Computed values

formula & symmetry & case & functional & remark & result & experiment \\
\hline
Ni-Sn compound Ni₃Sn & P6₃/mmc & Pb atom occupying a Sn lattice site (Pb_Sn), 1/6 substitution & PBEsol & - & lattice parameter a 5.250 Å; c 4.204 Å; average bond length at the dopant site (12 nearest neighbors) 2.656 Å; relative change in volume per atom 1.022 % & - \\
scandium gold tin germanide Sc₂Au₂SnGe & P4̄m2 & Pb atom occupying an Au lattice site (Pb_Au), 12.5% Pb substitution & r2SCAN & - & lattice parameter a 4.543 Å; c 6.456 Å; average bond length at the dopant site (8 nearest neighbors) 3.000 Å; relative change in volume per atom 3.918 % & - \\
double perovskite IrCaBa₂O₆ & - & Ru atom occupying an Ir lattice site (Ru_Ir), 1/4 substitution & PBE & not the ground state & lattice parameter a 8.455 Å; average bond length at the dopant site (6 nearest neighbors) 1.938 Å; relative change in volume per atom -0.420 % & - \\
BPS4 & I222 & Ge substituting for P, under +2.4% of biaxial strain in the (001) plane, 25% Ge & rev-vdW-DF2 & - & lattice parameter a 5.394 Å; b lattice parameter 5.733 Å; average bond length at the dopant site (4 nearest neighbors) 2.227 Å; relative change in volume per atom 0.249 % & - \\
orthorhombic MgSiN2 & Pna21 & O substituting for N (site 1 of 2), 1 in 16 & LDA & - & lattice parameter a 5.266 Å; b lattice parameter 6.442 Å; c 4.987 Å; average bond length at the dopant site (2 nearest neighbors) 1.804 Å; relative change in volume per atom 1.266 % & - \\
YTi2Ga4 & I4/mmm & Si substituting for Ga, 25% Si & r2SCAN & - & lattice parameter a 6.628 Å; c 5.461 Å; average bond length at the dopant site (9 nearest neighbors) 2.751 Å; relative change in volume per atom -2.476 % & - \\
magnesium sulfide & P6₃mc & - & r2SCAN & - & lattice parameter a 4.015 Å; c 13.00 Å & - \\
Sr₂SeS & P4/nmm & Sb atom occupying a Se lattice site (Sb_Se) (site 2 of 2), 25% Sb substitution & PBE & - & lattice parameter a 4.420 Å; c 25.00 Å; average bond length at the dopant site (6 nearest neighbors) 3.212 Å; relative change in volume per atom 3.175 % & - \\
Ta3NbC3 & R3m & P substituting for C (site 2 of 3), 1 in 12 & PBEsol & - & lattice parameter a 3.142 Å; c 30.68 Å; average bond length at the dopant site (6 nearest neighbors) 2.357 Å; relative change in volume per atom 2.783 % & - \\
Cd₅SSe₂Te₂ & R3m & - & PBE & - & lattice parameter a 4.465 Å; c 54.74 Å & - \\
Ge₂Sc₂SeTe₄ & Cm & Pb atom occupying a Sc lattice site (Pb_Sc) (next to 2 Se and 4 Te), 1/8 substitution & r2SCAN & - & lattice parameter a 13.44 Å; b lattice parameter 5.812 Å; c 9.498 Å; average bond length at the dopant site (6 nearest neighbors) 3.141 Å; relative change in volume per atom 2.615 % & - \\
magnesium nickel hydride MgNiH₃ & Pm3̄m & - & PBEsol & - & lattice parameter a 3.311 Å; ρ_calc 3.936 g/cc; average nearest-neighbor distance 1.793 Å; average nearest-neighbor distance around Mg (CN = 12) 2.341 Å & - \\
GeSi₂O₆ & C2 & - & r2SCAN & - & lattice parameter a 8.641 Å; b lattice parameter 4.900 Å; c 5.487 Å & - \\
Cu-Al compound CuAl₃ & C2/m & Sn atom occupying an Al lattice site (Sn_Al) (next to 8 Al and 4 Cu), 1/27 substitution & PBEsol & - & lattice parameter a 9.138 Å; b lattice parameter 2.798 Å; c 4.798 Å; average bond length at the dopant site (12 nearest neighbors) 2.892 Å; relative change in volume per atom 1.843 % & - \\
tetragonal SrSnO3 & I4/mcm & - & r2SCAN & - & lattice parameter a 5.685 Å; c 8.241 Å; ρ_calc 6.342 g/cc; average nearest-neighbor distance 2.165 Å; average nearest-neighbor distance around Sn (CN = 6) 2.056 Å & SrSnO3 (orthorhombic, Pnma): density = 6.56 g/cm³ (powder, X-ray density) \\
Cu₂BaPAs & I4mm & - & PBEsol & - & lattice parameter a 4.088 Å; c 11.56 Å; ρ_calc 6.369 g/cc; average nearest-neighbor distance 2.556 Å; minimum interatomic distance 2.336 Å & - \\
rock-salt lanthanum monotelluride & - & - & PBEsol & - & lattice parameter a 6.391 Å; ρ_calc 6.783 g/cc; average nearest-neighbor distance 3.195 Å; average nearest-neighbor distance around La (CN = 6) 3.195 Å & a = 6.422 Å (diffraction), density = 6.68 g/cm³ (cubic, theoretical density) \\
γ-CuBr & F-43m & - & r2SCAN & - & lattice parameter a 5.657 Å & a = 5.691 Å (zincblende) \\
In3Ga3Al2N8 & Cm & Pb substituting for Al (site 1 of 2), 1 in 4 & PBE & - & lattice parameter a 22.72 Å; b lattice parameter 3.368 Å; c 5.859 Å; average bond length at the dopant site (4 nearest neighbors) 2.264 Å; relative change in volume per atom 4.074 % & - \\
Ge₂Sc₂Te₅ & P3̄m1 & - & rev-vdW-DF2 & - & lattice parameter a 4.169 Å; c 17.06 Å & - \\
rutile vanadium dioxide & P4₂/mnm & - & PBEsol & - & lattice parameter a 4.554 Å; c 2.816 Å; ρ_calc 4.716 g/cc; average nearest-neighbor distance 1.913 Å; minimum interatomic distance 1.913 Å & a = 4.551, c = 2.851 Å (rutile type), density = 4.65 g/cm³ (tetragonal, theoretical density) \\
silicon carbide & R3̄m & Ga atom occupying a Si lattice site (Ga_Si), 3.85% Ga substitution & PBE & - & lattice parameter a 3.100 Å; c 16.09 Å; average bond length at the dopant site (3 nearest neighbors) 2.040 Å; relative change in volume per atom 0.555 % & - \\
ZnHgSeTe & R3m & - & PBEsol & - & lattice parameter a 4.315 Å; c 21.03 Å; ρ_calc 6.945 g/cc; average nearest-neighbor distance 2.538 Å; minimum interatomic distance 2.430 Å & - \\
tungsten molybdenum telluride WMoTe₄ & Cm & - & r²SCAN+D3(BJ) & - & lattice parameter a 14.30 Å; b lattice parameter 3.542 Å; c 6.136 Å; ρ_calc 8.530 g/cc; average nearest-neighbor distance 2.719 Å; ∠(a, c) of the conventional cell 98.24 deg & - \\
Nb5Te4 & I4/m & - & PBEsol & - & lattice parameter a 10.27 Å; c 3.628 Å & a = 10.231, c = 3.719 Å (diffraction) \\
Ge₂BiSb₃Te₈ & Pm & - & r2SCAN & - & lattice parameter a 7.385 Å; b lattice parameter 4.296 Å; c 14.24 Å; ρ_calc 6.524 g/cc; average nearest-neighbor distance 2.882 Å; ∠(a, c) of the conventional cell 101.3 deg & - \\
alpha-silicon nitride & - & Ge atom occupying a Si lattice site (Ge_Si) (site 2 of 2), 1/12 substitution & PBE & - & lattice parameter a 7.854 Å; c 5.685 Å; average bond length at the dopant site (4 nearest neighbors) 1.836 Å; relative change in volume per atom 1.569 % & - \\
cobalt chromite & I4₁/amd & In atom occupying a Co lattice site (In_Co), 1/4 substitution & r2SCAN & - & lattice parameter a 5.950 Å; c 8.401 Å; average bond length at the dopant site (4 nearest neighbors) 2.061 Å; relative change in volume per atom 3.144 % & - \\
NbHfCN & R3m & Mo atom occupying a Nb lattice site (Mo_Nb), 1/7 substitution & PBE & - & lattice parameter a 3.187 Å; c 15.70 Å; average bond length at the dopant site (6 nearest neighbors) 2.259 Å; relative change in volume per atom -0.478 % & - \\
tetragonal bismuth oxyiodide & P4/nmm & - & PBE+D3(BJ) & - & lattice parameter a 4.002 Å; c 9.118 Å & a = 3.984, c = 9.128 Å (tetragonal) \\
sodium bismuth selenide NaBiSe₂ & R3m & - & PBEsol & - & lattice parameter a 4.912 Å; c 19.18 Å; ρ_calc 4.847 g/cc; average nearest-neighbor distance 2.730 Å; minimum interatomic distance 2.592 Å & NaBiSe2 (NaCl type, disordered cations, Fm-3m): density = 6.4 g/cm³ (powder, pycnometer) \\
4H-CdI2 & P63mc & Se substituting for I (site 1 of 2), 1 in 16 & PBE+D3(BJ) & - & lattice parameter a 4.207 Å; c 13.60 Å; average bond length at the dopant site (3 nearest neighbors) 2.716 Å; relative change in volume per atom -1.958 % & - \\